First-principles data

As measured, In5P2As3 (alloy, F-43m) has a band gap of 0.79 eV (film, 77 K, photoluminescence).
Task: estimate the PBE0 result for In5P2As3 (space group No. 119).
Answer: computed smallest direct gap 1.284 eV

Experimentally, unstrained GaSe (P63/mmc) has a smallest direct gap of 1.97 eV (powder, diffuse reflectance).
Q: What does LDA give for β-GaSe (space group P63/mmc) (-0.75% uniaxial strain along [1-100])?
A: The computed smallest direct gap is 0.887 eV.

Task: estimate the r2SCAN50 result for B5N2P2As (space group No. 119) (-1% strain applied along the [001] axis).
Answer: computed smallest direct gap 3.446 eV

Task: estimate the HSE06 result for GePtO4 (space group Cmmm).
Answer: computed smallest direct gap 1.218 eV

Q: What does HSE06 give for ScAg3As2O8 (space group No. 12)?
A: The computed smallest direct gap is 2.931 eV.

Task: estimate the r2SCAN50 result for SiGe3O8 (space group P-4) (-2.4% biaxial strain in the (001) plane).
Answer: computed smallest direct gap 10.14 eV, elastic strain energy 2.279 meV per atom and ⟨σ_∥⟩ (tension positive) -0.961 GPa

Q: What does HSE06 give for RbKSeS (space group P3m1)?
A: The computed smallest direct gap is 2.434 eV.

In experiments on unstrained InSe (P-6m2), the band gap is 1.31 eV (4 K, near-band-edge photoluminescence peak).
Q: What does RS-DDH give for epsilon-indium(II) selenide (space group No. 187) (+0.5% strain applied along the [11-20] axis)?
A: The computed smallest direct gap is 1.168 eV.